{"compound": "WSnS4", "space_group": "Imma", "system": "-2% biaxial strain in the (001) plane", "method": "MACE-MPA-0 (machine-learned potential)", "atomic volume [A^3/atom]": 21.6}
{"compound": "NiVSi", "space_group": "F-43m, no. 216", "method": "SevenNet-l3i5 (machine-learned potential)", "atomic volume [A^3/atom]": 13.7}
{"compound": "Cu3As", "space_group": "Pm-3m", "experiment": "Cu3As (P-3c1): volume 13.48 Å³/atom (diffraction)", "method": "PET-OMAD-S (machine-learned potential)", "atomic volume [A^3/atom]": 12.6}
{"compound": "α-manganese sulphate", "experiment": "volume 12.09 Å³/atom (diffraction)", "method": "PET-OMat-S+D3(BJ) (machine-learned potential)", "atomic volume [A^3/atom]": 12.2}
{"compound": "PbSnO3", "space_group": "Amm2", "experiment": "PbSnO3 (Fd-3m): volume 15.39 Å³/atom (diffraction)", "method": "MACE-MPA-0 (machine-learned potential)", "atomic volume [A^3/atom]": 14.3}
{"compound": "LiGaSe2 (lithium selenogallate)", "space_group": "R3m, no. 160", "experiment": "LiGaSe2 (Pna21): volume 22.98 Å³/atom (diffraction)", "method": "GGA-PBEsol", "atomic volume [A^3/atom]": 23.1}
{"compound": "Al4CrLa", "space_group": "Pmma, no. 51", "method": "GGA-PBE", "atomic volume [A^3/atom]": 19.3}
{"compound": "WS3", "space_group": "Pm-3m", "system": "+1.5% biaxial strain in the (001) plane", "method": "optB88-vdW", "atomic volume [A^3/atom]": 26.4}
{"compound": "ordered LaGa0.5Al0.5O3", "space_group": "C2/m, no. 12", "system": "(001)-plane biaxial strain: +0.5%", "method": "DFT-LDA", "atomic volume [A^3/atom]": 11.0}
{"compound": "scrutinyite (plumbic oxide)", "system": "(100)-plane biaxial strain: +2%", "experiment": "unstrained PbO2 (Pbcn): volume 13.49 Å³/atom (diffraction)", "method": "DFT-LDA", "remark": "doubtful: it relaxed to a cell whose proportions differ from the given one's by over 8%", "atomic volume [A^3/atom]": 13.4}
{"compound": "GaAl5P6", "space_group": "P31m, no. 157", "system": "(0001)-plane biaxial strain: +0.8%", "method": "PET-MAD-S 1.6 (machine-learned potential)", "atomic volume [A^3/atom]": 20.8}
{"compound": "AlZr3HfYN2", "space_group": "P3m1, no. 156", "method": "SevenNet-0 (machine-learned potential)", "atomic volume [A^3/atom]": 18.2}
{"compound": "anatase-type tin(IV) oxide", "experiment": "SnO2 (P42/mnm): volume 11.92 Å³/atom (diffraction)", "method": "CHGNet 0.3.0+D3(BJ) (machine-learned potential)", "atomic volume [A^3/atom]": 14.0}
{"compound": "Fe2Mn", "space_group": "C2/m, no. 12", "system": "+1.2% strain applied along the [001] axis", "method": "GGA-PBEsol", "atomic volume [A^3/atom]": 10.6}
{"compound": "ordered Si0.5Ge0.5", "space_group": "I-4m2, no. 119", "method": "WC", "atomic volume [A^3/atom]": 17.1}
{"compound": "SnCdO2", "space_group": "P4mm, no. 99", "method": "SevenNet-0+D3(BJ) (machine-learned potential)", "atomic volume [A^3/atom]": 15.6}